First-principles data

r²SCAN run on SrCa2As2 (#164) finished: volume = 30.6 Å³/atom
PET-MAD-S 1.6 (machine-learned potential) run on Ca2AgAuP2 (C2/m) finished: volume = 20.8 Å³/atom
PET-OMat-S (machine-learned potential) run on Mo3Ag (#10) finished: volume = 16.2 Å³/atom
r²SCAN run on fluorite-type strontium chloride, (111)-plane biaxial strain: -2.4% finished: volume = 28.0 Å³/atom [observed: unstrained SrCl2 (Fm-3m): volume 28.30 Å³/atom (diffraction)]
LDA run on SnSe (tin selenide) (#42), at a pressure of 4 GPa finished: volume = 24.4 Å³/atom [observed: SnSe (Fm-3m) at ambient pressure: volume 27.27 Å³/atom (diffraction)]
bond-order (force field) run on ordered CdSe0.5Te0.5 (#160) finished: volume = 30.7 Å³/atom
SG4 run on Nb (niobium) finished: volume = 17.5 Å³/atom [observed: volume 18.56 Å³/atom (diffraction)]
r²SCAN run on BiTaO4 (bismuth tantalate) (#141) finished: volume = 15.8 Å³/atom [observed: BiTaO4 (Pnna): volume 13.72 Å³/atom (diffraction)]
PET-OMAD-S (machine-learned potential) run on Al3PAsSb (#20) finished: volume = 23.8 Å³/atom
HSE06 run on AuGeAs2 (#12) finished: volume = 20.2 Å³/atom
r²SCAN run on In3Al2Sb2As3 (R3m), +2% uniaxial strain along [1-100] finished: volume = 29.1 Å³/atom
MS2 run on AlVO4 (aluminum vanadate) (#216), (001)-plane biaxial strain: +2% finished: volume = 21.4 Å³/atom
HSE12s run on ordered Cd0.6Zn0.4Se0.6S0.2Te0.2 (#8) finished: volume = 26.8 Å³/atom
PBEsol run on NiPt3 (#47) finished: volume = 14.0 Å³/atom
PET-OMat-S (machine-learned potential) run on Sc4GaAs5 (#44) finished: volume = 27.7 Å³/atom
HSE06 run on LiGeNO (#59) finished: volume = 8.6 Å³/atom
PBEsol run on Cu2SnS3 (dicopper tin trisulfide) (#44) finished: volume = 19.5 Å³/atom [observed: Cu2SnS3 (Cc): volume 20.06 Å³/atom (293 K, diffraction)]
r²SCAN run on Ti2WNi (#225) finished: volume = 14.5 Å³/atom
PBEsol run on AuBSe2 (#122) finished: volume = 18.6 Å³/atom
SOGGA run on AgAsSe (Pnma) finished: volume = 24.5 Å³/atom
PET-OMAD-S (machine-learned potential) run on ordered Cd0.75Zn0.25Se0.75Te0.25 (#8), at a pressure of 4.5 GPa finished: volume = 26.0 Å³/atom
vdW-DF-cx run on Ta2O5 (tantalum pentoxide) (#65), (100)-plane biaxial strain: +2.4% finished: volume = 14.3 Å³/atom [observed: unstrained Ta2O5 (Pmmm): volume 12.73 Å³/atom (diffraction)]
PBEsol run on In2O3 (indium oxide) (#194), at a pressure of 6 GPa finished: volume = 13.0 Å³/atom [observed: In2O3 (R-3c) at ambient pressure: volume 12.61 Å³/atom (diffraction)]
LDA run on Ti4PN2S (P-6m2) finished: volume = 11.5 Å³/atom
PBEsol+U run on TiSiO4 (titanium orthosilicate) (#119) finished: volume = 10.3 Å³/atom
HSE06+D3(BJ) run on In2Si2TeS5 (Cm) finished: volume = 22.3 Å³/atom
r²SCAN run on half-Heusler HfIrSb (#216) finished: volume = 20.8 Å³/atom
optB88-vdW run on Sr3Ca3Pt3Ag2Au (#5), (100)-plane biaxial strain: +2.4% finished: volume = 27.2 Å³/atom
BEEF-vdW run on ordered VI1.25Br0.75 (#8) (remark: not the ground state) finished: volume = 33.0 Å³/atom
PET-MAD-S 1.6 (machine-learned potential) run on BaAl2Se2Te2 (Cccm) finished: volume = 32.9 Å³/atom
r²SCAN run on MgIn2ZnF6 (Fm-3m) finished: volume = 13.7 Å³/atom
PBEsol run on NiGe (nickel germanide) (#129) finished: volume = 12.8 Å³/atom [observed: NiGe (Pnma): volume 13.40 Å³/atom (diffraction)]